Calculated properties

compound  symmetry  system  measured  method  remark  result
Pb2SnTiO6  Fm-3m  at 3 GPa  -  GGA-PBEsol  -  me* 0.28 m₀
orthorhombic GeS  Pnma  -  formation enthalpy -69 kJ/mol, or -0.358 eV/atom (298 K)  r²SCAN  doubtful: it includes the strain energy of another functional's geometry  formation enthalpy -0.3 eV/atom
Cu2NI  No. 119  -  -  r²SCAN  -  average DOS within approximately ±0.2 eV of the Fermi level 0.640 states/eV per atom; Fermi velocity averaged over the Fermi surface 3.501 10⁵ m/s
ordered AlP0.5As0.5  No. 156  lattice parameters set to Ga2PAs values  -  PET-OMAD-S (machine-learned potential)  -  isotropic shear modulus μ (Hill approximation) 38.22 GPa; VRH-averaged elastic modulus E 98.89 GPa; elastic tensor component C11 137.7 GPa; elastic tensor component C12 61.48 GPa; elastic tensor component C13 41.60 GPa; elastic tensor component C33 154.0 GPa
hcp cobalt  No. 194  -  -  MACE-MPA-0 (machine-learned potential)  without LO-TO splitting  highest optical phonon frequency at Γ 246 cm-1
ordered Cd0.5Zn0.5S  No. 156  ε_[1-100] = -3.6%, uniaxial  -  HSE06@PBE  -  theoretical direct band gap 2.338 eV
MoVS4  P-6m2  -0.5% biaxial strain in the (0001) plane  -  PBE+D3(BJ)  -  magnetic moment per atom 0.1 Bohr magnetons per atom
HfZrNbN3  Imm2  +1.6% biaxial strain in the (001) plane  -  GGA-PBE  -  average DOS within approximately ±0.2 eV of the Fermi level 0.350 states/eV per atom; strain energy per atom 8.545 meV per atom; ⟨σ∥⟩ (tension positive) 7.643 GPa
PbSnHf2O6  No. 123  -  -  GGA-PBEsol  doubtful  hole conductivity effective mass (directional harmonic mean) 0.422 m₀
Cd5S4Te  R3m  +0.75% uniaxial strain along [0001]  -  Stillinger-Weber (force field)  -  strain energy per atom 0.442 meV per atom; applied uniaxial stress (σ > 0 for tension) 0.714 GPa
cubic Laves phase MgZn2  -  -2% isotropic strain within the (001) plane  -  GGA-PBEsol  doubtful  strain energy per atom 7.155 meV per atom
fcc ruthenium  -  -  -  GGA-PBEsol  -  average DOS within approximately ±0.2 eV of the Fermi level 1.036 states/eV per atom; Fermi velocity averaged over the Fermi surface 6.999 10⁵ m/s
Ti2Si3C3Sn2  P3m1  on the lattice of Pb2Si3C3Sn2  -  DFT-LDA  -  average DOS within approximately ±0.2 eV of the Fermi level 0.842 states/eV per atom; spin polarization around the Fermi energy 9.75 %; highest spin moment of any atom 0.876 μ_B
C-type lanthanum oxide  -  +1.6% isotropic strain within the (111) plane  unstrained La2O3 (Ia-3): volume 18.62 Å³/atom (diffraction)  GGA-PBEsol  -  cell volume per atom 18 Å3/atom
Al2NP  No. 160  +1% isotropic strain within the (11-20) plane  -  GGA-PBEsol  -  cell volume per atom 15 Å3/atom
rocksalt magnesium sulfide  -  -  volume 17.61 Å³/atom (diffraction)  r²SCAN  -  cell volume per atom 18 Å3/atom